DFT results

1. zircon (ZrSiO4): rigid-ion Morse (force field) average volume per atom 10.9 Å³ per atom [experiment: volume = 10.95 Å³/atom (diffraction)]
2. Ga7Cs (R-3m), uniaxial strain ∥ [0001]: -1%: LDA average volume per atom 21.8 Å³ per atom [experiment: unstrained Ga7Cs (R-3m): volume = 22.97 Å³/atom (diffraction)]